Compound, Space group, Method, Remark, Result, lab value
spinel CoCr2O4, Fd-3m, MACE-MPA-0 (machine-learned potential), not the ground state, atomic volume 10.7 Å3/atom, volume 10.34 Å³/atom (diffraction)
Ru₂Co₃Ga, Cmmm, PET-OMat-S (machine-learned potential), without LO-TO splitting, highest-frequency Γ mode without LO–TO splitting 301 cm^-1, -
RuIrCo₄, C2/m, SevenNet-l3i5 (machine-learned potential), -, E_f 0.37 eV atom⁻¹, -
CaInBr3, R3m, r2SCAN meta-GGA, -, C33 24.32 GPa; C44 12.64 GPa; VRH Poisson's ratio 0.293; polycrystalline longitudinal elastic wave velocity v_l 2.929 km s⁻¹; aggregate shear-wave velocity V_S 1.584 km s⁻¹; Θ_D (elastic) 157.4 K, -